Calculated properties

compound & space group & system & measured & functional & result \\
\hline
YMoAlC & P2/c & - & - & DFT-r2SCAN & enthalpy of formation -0.4 eV atom⁻¹ \\
m-HfO2 & - & - & volume 11.53 Å³/atom (diffraction) & DFT-r2SCAN & volume 12 A^3/atom \\
CaSeO4 & Cmcm & - & - & DFT-r2SCAN & B0 41 GPa \\
ZrZnTe3 & C2/m & - & - & r2SCAN+rVV10 & volume 31 A^3/atom \\
ScMn2NaO4 & R-3m & - & - & r2SCAN+U & volume 12 A^3/atom \\
Mo3YLiO8 & P3m1 & - & - & r2SCAN+rVV10 & volume 11 A^3/atom \\
(10-11) AlMn3Ti2 surface & P6_3/mmc & non-spin-polarized & - & DFT-PBEsol & γ_surf 3.0 J/m^2 \\
ScAg3GeO5 & Cc & - & - & DFT-r2SCAN & volume 13 A^3/atom \\
GaNiSbS4 & Pmc2_1 & - & - & r2SCAN+rVV10 & enthalpy of formation -0.4 eV atom⁻¹ \\
(100) SnCa2S4 surface & I-4 & - & - & r2SCAN+rVV10 & γ_surf 0.3 J/m^2 \\
Sn2AlSe5F & P2/m & - & - & r2SCAN+rVV10 & computed bandgap 0.7 eV \\
Mn2FeS3 & I-4m2 & (001) surface & - & DFT-r2SCAN & γ_surf 0.7 J/m^2 \\